Simulation summary

## ZrTiO4 in P-4m2
HSE06 results
calculated smallest direct gap: 3.940 eV
measured: ZrTiO4 (alloy, Pbcn): band gap = 3.65 eV (diffuse reflectance at room temperature)

## CoPd in P4/mmm, +1% biaxial strain in the (001) plane
PBEsol results
D(E) averaged from about 0.2 eV below to about 0.2 eV above E$_F$: 1.284 states/eV per atom
avg. Fermi velocity v$_F$: 3.171 10⁵ m/s
spin polarisation near the Fermi level: -78.26 %
max. atomic spin moment m$_s$: 1.900 μB
E$_{strained}$ − E$_{unstrained}$: 2.361 meV/atom
avg. in-plane stress (+ = tension): 2.796 GPa
measured: unstrained CoPd (phase not stated): ordered moment = 2 μB (for Co, neutron diffraction)

## HfZrC2 in P4/mmm
LDA results
cell volume per atom: 12.3 A^3/atom

## PtPdNi$_2$Si$_4$ in Pm, #6
RPBE results
D(E) averaged from about 0.2 eV below to about 0.2 eV above E$_F$: 0.342 states/eV per atom

## MoRe$_3$S$_4$Te$_4$ in R3m, #160
SevenNet-l3i5 (machine-learned potential) results
G$_{Hill}$: 15.26 GPa
polycrystalline Young's modulus (Hill): 41.38 GPa
C11: 72.72 GPa
C12: 38.62 GPa
C13: 36.83 GPa
C33: 62.72 GPa

## HfSiO4 in I-4m2, +0.75% biaxial strain in the (001) plane
HSE06@PBE results
calculated smallest direct gap: 5.911 eV

## dichromium pentafluoride in C2/c, #15
PBEsol results
remark: doubtful: it includes the strain energy of another functional's geometry
E$_{form}$: -2.40 eV atom⁻¹

## palladium in Fm$\bar{3}$m, #225
AM05 results
B$_0$: 202 GPa
measured: bulk modulus = 184 GPa (fcc)